| crystal | space group | case | expt. | functional | remark | result |
|---|---|---|---|---|---|---|
| Sr₃TiAl₂O₉ | P3̄m1 | uniaxial strain ε = +1% along [0001] | - | DFT-r2SCAN | - | average transverse strain -0.234 % |
| Ba₂ZnO₂Cl₂ | C2/m | - | - | DD-RSH-CAM | - | computed minimum vertical band gap 7.089 eV |
| Zr₆FeHg₅ | Immm | - | - | DFT-PBEsol | - | near-Fermi-level density of states (DOS, window half-width ≈ 0.4 eV) 0.806 states/eV per atom |
| ordered Sn₀.₅Si₀.₅C₃ | Amm2 | - | - | DFT-r2SCAN | - | cell volume per atom 17.0 Å³/atom |
| FeIr₃ | Pm3̄m | +1.5% (111) biaxial strain | - | MACE-MPA-0 (machine-learned potential) | - | E(ε) − E(0) 12.49 meV atom⁻¹; mean in-plane stress σ∥ (positive = tensile) 9.112 GPa |
| Al₂GaP₂As | I4mm | +1.5% (110) biaxial strain | - | PET-OMAD-S (machine-learned potential) | - | cell volume per atom 17.2 Å³/atom |
| C₅H₁₀N₂O₅ | C2/c | - | - | vdW-DF2 | doubtful | hole effective mass (harmonic mean over directions) 8.518 m₀ |
| Bi₂CN₂O₂ | P3̄m1 | - | - | WC | - | computed energy gap 1.97 eV |
| C₂₄H₁₂Cl₄N₄O₂S₈ | P1̄ | P = 1.5 GPa | C24H12Cl4N4O2S8 (P-1) at ambient pressure: volume 13.26 Å³/atom (293 K, diffraction) | rVV10 | - | cell volume per atom 11.8 Å³/atom |
| Tl₂SnSeTe | P2₁/m | at the lattice parameters of K₂SnSeTe | - | DFT-HSE06 | - | computed minimum vertical band gap 0.913 eV; median energy of optical excitations 3.271 eV |
| Bi₂SeO₆ | Cmce | - | - | DFT-PBEsol | - | lowest photon energy hν with α ≥ 10 μm⁻¹ 1.622 eV; R at 589 nm 23.18 %; n at 589 nm 2.728; optical constant k at λ = 589 nm 0.552; n at 193 nm 2.728; optical constant k at λ = 193 nm 1.618 |
| TiZr₈ | P6/mmm | - | - | MACE-MPA-0 (machine-learned potential) | - | cell volume per atom 22.4 Å³/atom |
| Zr₃VC₃N | R3m | - | - | DFT-PBEsol | - | heat of formation -1.05 eV per atom |
| Li₂SnSTe₂ | P3m1 | - | - | LDA (VWN) | - | near-Fermi-level density of states (DOS, window half-width ≈ 0.2 eV) 0.510 states/eV per atom |
| BaSrYNbO₆ | I4̄ | - | - | PET-OMAD-S (machine-learned potential) | - | cell volume per atom 14.4 Å³/atom |
| Ca₂SnPbAsP | P4mm | +3% (001) biaxial strain | - | DFT-r2SCAN | - | near-Fermi-level density of states (DOS, window half-width ≈ 0.2 eV) 0.247 states/eV per atom; E(ε) − E(0) 16.69 meV atom⁻¹; mean in-plane stress σ∥ (positive = tensile) 3.045 GPa |
| CoCu₅Al₄ | P3m1 | - | - | HISS | doubtful: the run may have ended in a false, metastable or unconverged electronic or spin state | net magnetization 0.19 μB per atom |
| MgCd₅S₆ | C222 | - | - | GLLB-SC | - | electron effective mass m* 0.20 m₀ |
| Co₂NiIn₃ | I4/mmm | I4/mmm ordering, 56% unlike pairs | - | MS1 | - | net magnetization 0.40 μB per atom |
| RuCu₃Ga₅ | I4̄m2 | P = 10 GPa | - | DFT-r2SCAN | doubtful | near-Fermi-level density of states (DOS, window half-width ≈ 0.2 eV) 0.387 states/eV per atom |
| Cu2In2O2SSe | P4mm | - | - | r²SCAN+D3(BJ) | - | heat of formation -0.84 eV per atom |
| VSCl | C2/m | uniaxial strain ε = -0.8% along [010] | - | rev-vdW-DF2 | doubtful: the average over energy may be far from the value at the Fermi level itself, and can even change the other way | near-Fermi-level density of states (DOS, window half-width ≈ 0.2 eV) 0.690 states/eV per atom |
| C₅H₅Br₂N | Pca2₁ | P = 4.5 GPa | C5H5Br2N (Pca21) at ambient pressure: volume 13.59 Å³/atom (293 K, diffraction) | HSE06+D3(BJ) | - | cell volume per atom 10.7 Å³/atom |
| NbSi₂O₆ | P3̄1m | uniaxial strain ε = -0.75% along [0001] | - | BLYP | - | near-Fermi-level density of states (DOS, window half-width ≈ 0.2 eV) 0.610 states/eV per atom |
| MgIn₂S₄ | I422 | P = 4 GPa | - | M11 | - | computed minimum vertical band gap 6.618 eV; median energy of optical excitations 11.42 eV |
| ordered PdSi₂.₅Ge₀.₅P₂ | P1 | uniaxial strain ε = -4.5% along [010] | - | DFT-r2SCAN | - | computed energy gap 0.28 eV |
| ordered In₀.₂₅Al₀.₇₅As | Fmm2 | - | - | DFT-PBEsol | - | cell volume per atom 24.1 Å³/atom |
| Kr | Fm3̄m | - | - | BEEF-vdW | - | median energy of optical excitations 12.54 eV |
| Li2SrCaMg2Si2N6 | C2 | - | - | DFT-PBEsol | - | hole effective mass (harmonic mean over directions) 1.325 m₀ |
| ZrCo5 | P6/mmm | - | - | DFT-PBEsol | - | density 8.611 g/cm^3; mean NN distance 2.416 Å; lattice constant a 4.688 Å; c 3.909 Å; minimum distance from Co to any other atom 2.344 Å |
| SrNiGa₆ | P4/mmm | - | - | DFT-r2SCAN | without LO-TO splitting | top zone-centre optical mode 247 cm^-1 |
| Ba₂SrBr₆ | P6̄2m | - | - | SevenNet-l3i5 (machine-learned potential) | - | second-order elastic constant C44 13.58 GPa; Poisson's ratio νH in the Hill approximation 0.334; polycrystalline longitudinal elastic wave velocity vl 3.095 km s⁻¹; shear sound speed (polycrystalline) 1.546 km s⁻¹; ΘD (elastic) 159.9 K |